[PET-MAD-S 1.6 (machine-learned potential)] Sn₆Si₅C (space group P3m1): volume = 25.5 Å³ per atom
[PET-OMat-S (machine-learned potential)] C15 LaPt₂ (space group Fd3̄m): volume = 20.2 Å³ per atom [experiment: volume = 19.43 Å³/atom (diffraction)]
[PBEsol] NdNiPdAl3 (space group P63/mmc), -1.5% biaxial strain in the (0001) plane: volume = 16.5 Å³ per atom
[PBE] CdSnN₂ (space group R3m): volume = 16.3 Å³ per atom
[PBE] TaNbO₄ (space group P4̄2₁m): volume = 12.0 Å³ per atom
[PBEsol] PtPd₃Ge₂Si₂ (space group Pm), at 4 GPa: volume = 14.9 Å³ per atom
[PET-OMAD-S+D3(BJ) (machine-learned potential)] InGaS₂ (space group P6̄m2), -2.25% uniaxial strain along [1-100]: volume = 22.1 Å³ per atom
[PBE] HfSb (space group Pm-3m): volume = 22.3 Å³ per atom
[MACE-MPA-0 (machine-learned potential)] GeSi₃C₆ (space group Cm), -2% biaxial strain in the (001) plane (remark: doubtful: it relaxed to a cell whose proportions differ from the given one's by over 8%): volume = 10.1 Å³ per atom
[PBE] SnGe₅N₈ (space group F4̄3m), -0.8% uniaxial strain along [001]: volume = 10.8 Å³ per atom
[PBE] Pb3Ge13 (space group P3m1), at 4 GPa: volume = 25.4 Å³ per atom
[PBE] MnCoNi₂ (space group Pmmm), -1.6% biaxial strain in the (001) plane (remark: not the ground state): volume = 11.2 Å³ per atom
[PBE] GeSi3 (space group Pm), -3% biaxial strain in the (001) plane: volume = 20.3 Å³ per atom
[SevenNet-l3i5 (machine-learned potential)] CoPtPdZn (space group Pmm2), +1% biaxial strain in the (100) plane: volume = 14.4 Å³ per atom
[r2SCAN] GeSc₂S₂Te₂ (space group I4̄m2): volume = 25.2 Å³ per atom
[PBE] Al₃InN₄ (space group P4̄3m), P-43m order: volume = 11.8 Å³ per atom